First-principles data

magnesium ditantalate (Cmmm) was studied in SevenNet-0 (machine-learned potential), where its elastic Debye temperature θ$_D$ equals 476.8 K.
Within DFT-PBE, a sheet of Bi2STe2 is found to have a computed lowest direct bandgap of 1.292 eV.
Within DFT-r2SCAN, HfSn$_3$O$_8$ (C222) is found to have an E$_{form}$ of -2.27 eV atom⁻¹.
Pt$_4$GeSi$_3$ (R3m) was studied in DFT-PBEsol, where its V/N equals 15.0 Å³ per atom.
HgZn$_7$SeTe$_7$ (Pm) (ε_[001] = +2%, uniaxial) was studied in DFT-PBE, where its average electron effective mass equals 0.06 m0.
RbHgH3 (Pm-3m) was studied in DFT-PBE (remark: doubtful: it includes the strain energy of another functional's geometry), where its E$_{form}$ equals 0.11 eV atom⁻¹.
PdCo$_2$GeSi$_2$ (P4mm) (4 GPa) was studied in DFT-PBEsol, where its maximum atom-resolved spin moment equals 0.595 μ_B.
NbMoRu6 (P4/mmm) was studied in LAK, where its density of states N(E) averaged over approximately E$_F$ ± 0.2 eV equals 0.976 states/eV per atom.
Within DFT-PBEsol, NaLaSn$_2$O$_6$ (I$\bar{4}$2m) (biaxially strained by +1% in the (110) plane) is found to have a V/N of 13.0 Å³ per atom.
Within AM05, Mg$_2$HfZrO$_6$ (Fm$\bar{3}$m) is found to have an average electron effective mass of 0.24 m0.
Within revTPSS, RuCo$_3$Si$_8$ (R$\bar{3}$m) (8 GPa) is found to have a density of states N(E) averaged over approximately E$_F$ ± 0.4 eV of 0.321 states/eV per atom.
Within DFT-PBEsol, V3TaNb2C6 (P-6) (+3.6% shear strain between [11-20] and [1-100]) is found to have a computed band-gap energy of 0.00 eV.
Experimentally, unstrained CrPS4 (C2) has a volume of 20.16 Å³/atom (diffraction). Within DFT (LDA), chromium phosphorus tetrasulfide (C2/m) (biaxially strained by -2.25% in the (001) plane) is found to have a V/N of 18.3 Å³ per atom.
Within LAK, Mo$_3$MnN$_4$ (P2/m) (remark: doubtful) is found to have a density of states N(E) averaged over approximately E$_F$ ± 0.2 eV of 0.454 states/eV per atom, a spin polarisation of the electronic states near the Fermi level of 15.40 % and a maximum atom-resolved spin moment of 3.539 μ_B.
Within GFN1-xTB (tight binding), W$_4$S$_5$Se$_3$ (Cm) (ordered, space group Cm, 40% unlike pairs) is found to have a computed band-gap energy of 1.58 eV.
When unstrained InGaS3 (P61) is measured, the band gap is 2.73 eV (imaging spectroscopic ellipsometry). Within HSE06@PBE, InGaS$_3$ (R3c) (sheared by +4.5% between the [11$\bar{2}$0] and [1$\bar{1}$00] axes) (remark: doubtful: the step to a band edge, which was taken from another method's bands, may not hold here) is found to have a computed band-gap energy of 0.94 eV.